Simulation summary

DFT (PBEsol) run on TaPdZn2(110) surface in P4/mmm, film thickness 6.1 Å finished: theoretical bandgap energy = 0.00 eV
rMS-RPBEl run on HgSb2(110) surface in I4_1/amd, film thickness 6.2 Å finished: theoretical bandgap energy = 0.00 eV
DFT (r2SCAN) run on Fe2Al(110) surface in I4_1/amd, film thickness 5.0 Å finished: theoretical bandgap energy = 0.00 eV
DFT (LDA) run on Ti2NiAl(100) surface in I4/mmm, film thickness 8.2 Å finished: theoretical bandgap energy = 0.00 eV
hybrid DFT (HSE06) run on Rh2Cu5(001) surface in C2/c, film thickness 10.0 Å finished: theoretical bandgap energy = 0.00 eV
hybrid DFT (HSE06) run on Ni3P(001) surface in Cmcm, film thickness 13.1 Å finished: theoretical bandgap energy = 0.00 eV [observed: bulk Ni3P (I-4): band gap = 0 eV (a metal, no gap)]
hybrid DFT (HSE06) run on W2RuIr4Cu(11-20) surface in P3m1, film thickness 4.1 Å finished: theoretical bandgap energy = 0.00 eV
HSEsol run on ordered PbS0.5Se0.5(101) surface in I4_1/amd, film thickness 10.7 Å finished: theoretical bandgap energy = 1.53 eV [observed: bulk PbS0.5Se0.5 (alloy, Fm-3m): band gap = 0.33 eV (300 K)]
hybrid DFT (HSE06) run on YTaO4 in Pmn2_1 finished: theoretical bandgap energy = 4.85 eV [observed: YTaO4 (phase not stated): optical gap = 5.0 eV (luminescence excitation spectrum)]
DFT (r2SCAN) run on YIr3 in C2/m finished: theoretical bandgap energy = 0.00 eV [observed: YIr3 (R-3m): band gap = 0 eV (a metal, no gap)]
DFT (r2SCAN) run on TiCoAl4(010) surface in Amm2, film thickness 7.8 Å finished: theoretical bandgap energy = 0.00 eV
HISS run on Nb2WMoC4(11-20) surface in P3m1, film thickness 7.4 Å finished: theoretical bandgap energy = 0.00 eV
HSEsol run on Au4CuGa, (010) film, about 11 Å thick ({001} on the underlying tetragonal axes), with Pd for the outermost Au finished: theoretical bandgap energy = 0.00 eV
DFT (r2SCAN) run on Ca2ZnGa6(110) surface in C2/m, film thickness 10.1 Å finished: theoretical bandgap energy = 0.00 eV
HSE12 run on FeCo5Ni12 in Cmmm, (100) surface, 10.4 Å film finished: theoretical bandgap energy = 0.00 eV
HISS run on Cd3Se2Te(100) surface in Imm2, film thickness 13.2 Å finished: theoretical bandgap energy = 2.30 eV